DFT results

formula & symmetry & case & functional & remark & volume [Å³ per atom] & measured \\
\hline
Pt5Zn3 & Cmmm & +2% uniaxial strain along [001] & MACE-MPA-0 (machine-learned potential) & - & 15 & - \\
Pt$_5$Ga$_3$ & #55 & -1% strain applied along the [001] axis & HSE06 & - & 15 & unstrained Pt5Ga3 (Cmmm): volume = 14.74 Å³/atom (diffraction) \\
Ti$_2$NbCo$_4$Ge$_4$ & #71 & - & PET-OMAD-S (machine-learned potential) & - & 13 & - \\
ZnLi$_7$ & #225 & - & SevenNet-0 (machine-learned potential) & - & 18 & - \\
SrAuO$_2$ & #12 & - & HSE06 & - & 16 & - \\
Mo4Co2NiPt & Pmm2 & - & PBEsol & - & 13 & - \\
Y$_6$AsBi$_3$Sb$_2$ & #5 & -1.5% strain applied along the [100] axis & r²SCAN & - & 30 & - \\
VPd$_2$Au & #166 & - & r²SCAN & - & 15 & - \\
Rb$_3$AlF$_6$ & #87 & - & PET-MAD-S 1.6 (machine-learned potential) & - & 17 & - \\
NbOBrI2 & C2/m & -0.5% biaxial strain in the (010) plane & r2SCAN+D3(BJ) & - & 29 & - \\
La$_3$FeAl$_2$O$_9$ & #65 & +0.8% strain applied along the [010] axis & PBEsol & doubtful & 11 & - \\
Pt$_2$ZnGe$_2$ & #164 & P = 8 GPa & r²SCAN & - & 16 & - \\
Ba2Au6MgTl5 & Pm & - & r²SCAN & - & 26 & - \\
MgCdSe2 & Amm2 & +1% biaxial strain in the (100) plane & HSE06 & - & 30 & - \\
tin ditelluride & #58 & - & PET-OMat-S (machine-learned potential) & - & 37 & - \\
Pd$_9$AgBi$_2$ & #123 & P = 4 GPa & r²SCAN & - & 16 & - \\